In the lab, InP (F-43m) shows a shear modulus of 34 GPa and a Young's modulus of 86 GPa. r2SCAN gives WZ InP a shear modulus (VRH average) of 34.19 GPa, an E_Hill of 87.94 GPa, an elastic stiffness coefficient c11 of 117.9 GPa, an elastic stiffness coefficient c12 of 49.60 GPa and an elastic stiffness coefficient c13 of 36.36 GPa.

SevenNet-0 (machine-learned potential) predicts that ScBiAlInO₆ (space group R3) has a shear modulus (VRH average) of 52.12 GPa, an E_Hill of 136.3 GPa, an elastic stiffness coefficient c11 of 229.4 GPa, an elastic stiffness coefficient c12 of 96.69 GPa, an elastic stiffness coefficient c13 of 61.61 GPa and an elastic stiffness coefficient c33 of 181.1 GPa.

As measured, unstrained MgSiN2 (Pna21) has a shear modulus of 113 GPa (powder) and a Young's modulus of 281 GPa (ceramic). PBEsol gives MgSiN₂ (space group R3m) (fixed MgGeN₂ cell) a shear modulus (VRH average) of 69.97 GPa, an E_Hill of 170.2 GPa, an elastic stiffness coefficient c11 of 211.1 GPa, an elastic stiffness coefficient c12 of 68.67 GPa and an elastic stiffness coefficient c13 of 24.99 GPa.

PET-OMat-S (machine-learned potential) gives Sr₂NiWS₆ (space group Fm3̄m) a shear modulus (VRH average) of 12.02 GPa, an E_Hill of 34.08 GPa, an elastic stiffness coefficient c11 of 78.06 GPa, an elastic stiffness coefficient c12 of 65.02 GPa and an elastic stiffness coefficient c44 of 18.08 GPa.

SevenNet-0 (machine-learned potential) gives Hf2TiN2 (space group R3m) a shear modulus (VRH average) of 48.76 GPa, an E_Hill of 133.6 GPa, an elastic stiffness coefficient c11 of 309.8 GPa, an elastic stiffness coefficient c12 of 149.2 GPa, an elastic stiffness coefficient c13 of 113.2 GPa and an elastic stiffness coefficient c33 of 209.2 GPa.

PW91 predicts that SrI2 (space group Fm-3m) has a shear modulus (VRH average) of 7.63 GPa, an E_Hill of 20.71 GPa, an elastic stiffness coefficient c11 of 50.93 GPa, an elastic stiffness coefficient c12 of 10.86 GPa and an elastic stiffness coefficient c44 of 3.46 GPa.

PET-MAD-S 1.6 (machine-learned potential) gives ordered Ge₀.₇₅Si₀.₂₅ (space group P4̄m2) a shear modulus (VRH average) of 42.00 GPa, an E_Hill of 105.2 GPa, an elastic stiffness coefficient c11 of 133.6 GPa, an elastic stiffness coefficient c12 of 28.98 GPa, an elastic stiffness coefficient c13 of 49.84 GPa and an elastic stiffness coefficient c33 of 111.0 GPa.

PET-OMat-S (machine-learned potential) gives Li₃Fe₃PdO₈ (space group R3̄m) a shear modulus (VRH average) of 50.65 GPa, an E_Hill of 130.1 GPa, an elastic stiffness coefficient c11 of 253.9 GPa, an elastic stiffness coefficient c12 of 76.68 GPa, an elastic stiffness coefficient c13 of 37.75 GPa and an elastic stiffness coefficient c33 of 140.8 GPa.

In experiments on BN (cubic, F-43m), the shear modulus is 409 GPa. In experiments on BN (hexagonal, P63/mmc), the Young's modulus is 33.78 GPa (ceramic, 298 K, hot-pressed, perpendicular to pressing). r2SCAN+rVV10 gives BN (space group P6̄m2) a shear modulus (VRH average) of 101.4 GPa, an E_Hill of 247.0 GPa, an elastic stiffness coefficient c11 of 931.2 GPa, an elastic stiffness coefficient c12 of 205.6 GPa and an elastic stiffness coefficient c13 of -0.96 GPa.

MACE-MPA-0 (machine-learned potential) gives FeIr6Pd (space group P4/mmm) a shear modulus (VRH average) of 166.3 GPa, an E_Hill of 425.3 GPa, an elastic stiffness coefficient c11 of 490.9 GPa, an elastic stiffness coefficient c12 of 239.6 GPa, an elastic stiffness coefficient c13 of 231.2 GPa and an elastic stiffness coefficient c33 of 494.1 GPa.

Stillinger-Weber (force field) gives ordered Hg₀.₅Zn₀.₅Se (space group P3m1) a shear modulus (VRH average) of 22.48 GPa, an E_Hill of 59.83 GPa, an elastic stiffness coefficient c11 of 100.4 GPa, an elastic stiffness coefficient c12 of 47.18 GPa, an elastic stiffness coefficient c13 of 38.57 GPa and an elastic stiffness coefficient c33 of 84.34 GPa.

PBE+D3(BJ) predicts that CuPt-ordered In₀.₅Ga₀.₅Sb (space group R3m) has a shear modulus (VRH average) of 23.34 GPa, an E_Hill of 59.54 GPa, an elastic stiffness coefficient c11 of 78.12 GPa, an elastic stiffness coefficient c12 of 28.70 GPa, an elastic stiffness coefficient c13 of 24.33 GPa and an elastic stiffness coefficient c33 of 87.06 GPa.

GFN1-xTB (tight binding) gives ordered Sn₀.₂₅Si₀.₇₅C (space group Pmm2) a shear modulus (VRH average) of 117.9 GPa, an E_Hill of 293.6 GPa, an isotropic Poisson ratio (VRH) of 0.246, a HV (empirical estimate) of 17.80 GPa and a longitudinal acoustic velocity (polycrystalline average) of 8.859 km/s.

In experiments on unstrained GaSb (F-43m), the shear modulus is 34.2 GPa (isotropic average of measured elastic constants), the C11 is 88.39 GPa (single crystal, 298 K), the C12 is 40.3 GPa (at 298 K, from ultrasonic wave velocities) and the C44 is 43.22 GPa (single crystal, 300 K). In experiments on unstrained GaSb (sphalerite, F-43m), the Poisson's ratio is 0.3. In experiments on unstrained GaSb (zincblende, F-43m), the Young's modulus is 88 GPa (isotropic polycrystal average). PBEsol predicts that zinc-blende GaSb (space group F-43m) (on the lattice of GaBi) has a shear modulus (VRH average) of 26.58 GPa, an E_Hill of 61.49 GPa, an elastic stiffness coefficient c11 of 56.89 GPa, an elastic stiffness coefficient c12 of 16.36 GPa, an elastic stiffness coefficient c44 of 31.87 GPa and an isotropic Poisson ratio (VRH) of 0.157.

r2SCAN gives ZnGeN₂ (space group R3m) a shear modulus (VRH average) of 84.48 GPa, an E_Hill of 216.9 GPa, an elastic stiffness coefficient c11 of 304.4 GPa, an elastic stiffness coefficient c12 of 116.5 GPa, an elastic stiffness coefficient c13 of 83.25 GPa and an elastic stiffness coefficient c33 of 327.9 GPa.

PET-OMat-S (machine-learned potential) predicts that MnFeCoSn (space group F-43m) has a shear modulus (VRH average) of 70.71 GPa, an E_Hill of 185.2 GPa, an elastic stiffness coefficient c11 of 211.9 GPa, an elastic stiffness coefficient c12 of 136.8 GPa, an elastic stiffness coefficient c44 of 107.9 GPa and an isotropic Poisson ratio (VRH) of 0.309.

PET-OMat-S (machine-learned potential) predicts that TaCuIrCo (space group Pmmm) has a shear modulus (VRH average) of 108.4 GPa, an E_Hill of 282.1 GPa, an isotropic Poisson ratio (VRH) of 0.301, a longitudinal acoustic velocity (polycrystalline average) of 5.020 km/s, a S-wave velocity of the polycrystalline material of 2.677 km/s and a Debye temperature from elastic constants of 373.0 K.

MACE-MPA-0 (machine-learned potential) predicts that InGaAl₂Se₆ (space group R3) has a shear modulus (VRH average) of 17.42 GPa, an E_Hill of 47.60 GPa, an elastic stiffness coefficient c11 of 92.92 GPa, an elastic stiffness coefficient c12 of 56.65 GPa, an elastic stiffness coefficient c13 of 33.96 GPa and an elastic stiffness coefficient c33 of 99.34 GPa.

MACE-MPA-0 (machine-learned potential) predicts that MnFeCo₆ (space group P4/mmm) has a shear modulus (VRH average) of 63.83 GPa, an E_Hill of 166.9 GPa, an elastic stiffness coefficient c11 of 183.9 GPa, an elastic stiffness coefficient c12 of 123.6 GPa, an elastic stiffness coefficient c13 of 127.6 GPa and an elastic stiffness coefficient c33 of 174.0 GPa.

PBE+D3(BJ) predicts that MgCl₂ (space group P4̄m2) has a shear modulus (VRH average) of 6.96 GPa, an E_Hill of 18.01 GPa, a relative energy vs. the R3̄m polymorph of 122.5 meV/atom and an isotropic Poisson ratio (VRH) of 0.294.

Experimentally, Mg2Pb (Fm-3m) has a shear modulus of 28.4 GPa (Voigt average from measured stiffnesses), a Young's modulus of 68.2 GPa, a C11 of 71.7 GPa, a C12 of 22.1 GPa and a C44 of 30.9 GPa. r2SCAN+D3(BJ) predicts that antifluorite Mg₂Pb has a shear modulus (VRH average) of 33.13 GPa, an E_Hill of 79.68 GPa, an elastic stiffness coefficient c11 of 82.71 GPa, an elastic stiffness coefficient c12 of 25.63 GPa and an elastic stiffness coefficient c44 of 36.59 GPa.

PBEsol gives Hg2CdTe3 (space group P3m1) (remark: doubtful: the k-mesh, or the interpolation on it, may be too coarse) a shear modulus (VRH average) of 11.70 GPa, an E_Hill of 32.11 GPa, an elastic stiffness coefficient c11 of 61.33 GPa, an elastic stiffness coefficient c12 of 35.29 GPa, an elastic stiffness coefficient c13 of 29.30 GPa and an elastic stiffness coefficient c33 of 66.18 GPa.

PET-OMat-S (machine-learned potential) predicts that AlB2-type YB₂ has a shear modulus (VRH average) of 147.3 GPa, an E_Hill of 332.8 GPa, an elastic stiffness coefficient c11 of 333.2 GPa, an elastic stiffness coefficient c12 of 36.01 GPa, an elastic stiffness coefficient c13 of 73.59 GPa and an elastic stiffness coefficient c33 of 315.4 GPa.

PET-OMat-S (machine-learned potential) gives LaRh₂InBi (space group I4mm) a shear modulus (VRH average) of 17.42 GPa, an E_Hill of 48.69 GPa, an elastic stiffness coefficient c11 of 89.66 GPa, an elastic stiffness coefficient c12 of 72.17 GPa, an elastic stiffness coefficient c13 of 69.57 GPa and an elastic stiffness coefficient c33 of 118.0 GPa.

PET-OMat-S (machine-learned potential) gives TaNb₃VN₅ (space group Cm) a shear modulus (VRH average) of 214.8 GPa, an E_Hill of 528.1 GPa, an isotropic Poisson ratio (VRH) of 0.229, a longitudinal acoustic velocity (polycrystalline average) of 8.209 km/s, a S-wave velocity of the polycrystalline material of 4.864 km/s and a Debye temperature from elastic constants of 729.7 K.

LDA predicts that rock salt SrTe (space group Fm3̄m) has a shear modulus (VRH average) of 23.27 GPa, an E_Hill of 58.29 GPa, an elastic stiffness coefficient c11 of 96.31 GPa, an elastic stiffness coefficient c12 of 10.64 GPa and an elastic stiffness coefficient c44 of 15.09 GPa.

MACE-MPA-0 (machine-learned potential) gives MnSnNP (space group P3m1) a shear modulus (VRH average) of 17.70 GPa, an E_Hill of 48.06 GPa, an elastic stiffness coefficient c11 of 72.13 GPa, an elastic stiffness coefficient c12 of 37.23 GPa, an elastic stiffness coefficient c13 of 47.31 GPa and an elastic stiffness coefficient c33 of 119.0 GPa.

PET-OMAD-S (machine-learned potential) predicts that antiperovskite Ca3PbO (space group Pm-3m) (at 1 GPa) has a shear modulus (VRH average) of 46.91 GPa, an E_Hill of 112.4 GPa, an elastic stiffness coefficient c11 of 112.2 GPa, an elastic stiffness coefficient c12 of 36.98 GPa, an elastic stiffness coefficient c44 of 54.37 GPa and an isotropic Poisson ratio (VRH) of 0.198.

SevenNet-l3i5 (machine-learned potential) gives TiSiC₂ (space group P6₃mc) a shear modulus (VRH average) of 56.17 GPa, an E_Hill of 151.4 GPa, an elastic stiffness coefficient c11 of 260.9 GPa, an elastic stiffness coefficient c12 of 108.5 GPa, an elastic stiffness coefficient c13 of 127.7 GPa and an elastic stiffness coefficient c33 of 240.0 GPa.

rVV10 gives ordered W₀.₅Mo₀.₅Te₂ (space group P6̄m2) a shear modulus (VRH average) of 27.72 GPa, an E_Hill of 67.69 GPa, an elastic stiffness coefficient c11 of 117.3 GPa, an elastic stiffness coefficient c12 of 28.56 GPa and an elastic stiffness coefficient c13 of 14.21 GPa.

PET-MAD-S 1.6 (machine-learned potential) predicts that Sc₂InAlN₄ (space group R3m) (R3m-ordered, unlike-pair fraction 30%) has a shear modulus (VRH average) of 135.8 GPa, an E_Hill of 335.8 GPa, a highest phonon frequency at q = 0 for the cell used in the calculation of 726.0 cm⁻¹, an energy relative to the R3̄m ordering with 40% unlike pairs of -0.229 meV/atom, an isotropic Poisson ratio (VRH) of 0.236 and a longitudinal acoustic velocity (polycrystalline average) of 8.452 km/s.

PET-OMAD-S (machine-learned potential) gives Al₃PAs₂ (space group P3m1) a shear modulus (VRH average) of 37.15 GPa, an E_Hill of 95.12 GPa, an elastic stiffness coefficient c11 of 130.0 GPa, an elastic stiffness coefficient c12 of 48.07 GPa, an elastic stiffness coefficient c13 of 38.72 GPa and an elastic stiffness coefficient c33 of 138.2 GPa.